According to DFT-r2SCAN, CsScS2 (11-20) (R3m) (13.4 Å film) has an ionisation energy of 4.0 eV.
At the DFT-r2SCAN level, Pb4SnS5 (110) (I4/m) (13.1 Å film) shows an ionisation energy of 4.5 eV.
At the TM level, AgBSe2 (110) (I-42d) (4.0 Å film) shows an ionisation energy of 5.9 eV.
At the DFT-PBEsol level, Rb3Li2I5 (010) (Immm) (12.2 Å film) shows an ionisation energy of 5.3 eV.
At the DFT-r2SCAN level, scheelite-type YVO4 (101) (13.7 Å film) shows an ionisation energy of 6.2 eV.
According to r²SCAN+SOC, HfPo (10-10) (P63/mmc) (6.4 Å film) has an ionisation energy of 3.7 eV.
At the DFT-PBEsol level, Al3PAs2 (100) (C2) (5.9 Å film) shows an ionisation energy of 5.4 eV.
According to mTASK, a sheet of GaAlS3 has an ionisation energy of 7.1 eV.
At the PBEsol+D3(BJ) level, SrI2 (010) (Pbca) (22.7 Å film) shows an ionisation energy of 6.3 eV.
At the rev-vdW-DF2 level, a free-standing 2D crystal of Sc2Sb2Se3Te3 (Cm) (1 layer) (remark: doubtful) shows an ionisation energy of 5.1 eV.
At the MS0 level, SrAg2SeTe (11-20) (P3m1) (6.8 Å film) shows an ionisation energy of 4.4 eV.
At the PBEsol+D3(BJ) level, Sr2Si (110) (Pnma) (8.6 Å film) shows an ionisation energy of 1.4 eV.
At the mTASK level, a free-standing 2D crystal of SrMg2I6 (C2/m) (1 layer) shows an ionisation energy of 7.0 eV.
At the r²SCAN+SOC level, CaHSBr (11-20) (P63mc) (8.7 Å film) shows an ionisation energy of 6.7 eV.
According to mTASK, Mg2Cd3S5 (100) (Imm2) (8.1 Å film) has an ionisation energy of 6.5 eV.
At the DFT-r2SCAN level, PbRuTeO6 (11-20) (P312) (7.9 Å film) shows an ionisation energy of 6.0 eV.
At the HISS level, HgInPSe (11-20) (R3m) (8.4 Å film) shows an ionisation energy of 6.1 eV.
At the r²SCAN+D3(BJ) level, the (100) surface of LiCdPSe4 (I-4) (9.3 Å film) shows an ionisation energy of 6.0 eV.
According to r²SCAN+D3(BJ), a free-standing 2D crystal of W2Mo3S9Se (Cm) (1 layer) (remark: doubtful) has an ionisation energy of 5.9 eV.
At the HSEsol level, Ga3NPAs (010) (Imm2) (7.4 Å film) shows an ionisation energy of 5.1 eV.
According to DFT-HSE06, Ca2CrNbO6 (010) (P21/c) (8.2 Å film) (remark: not the ground state) has an ionisation energy of 5.9 eV.
At the r²SCAN+D3(BJ)-ATM level, a free-standing 2D crystal of Bi2Sb4Se3Te6 (Cm) (1 layer) (remark: doubtful) shows an ionisation energy of 5.2 eV.
According to vdW-DF2, BaCuSeF (100) (P4/nmm) (4.2 Å film) has an ionisation energy of 4.1 eV. Measurements on BaCuSeF (P4/nmm) find an ionisation energy of 5.17 eV (film, XPS/UPS).
At the DFT-r2SCAN level, Al2GeO5 (001) (Cmcm) (9.4 Å film) shows an ionisation energy of 8.5 eV.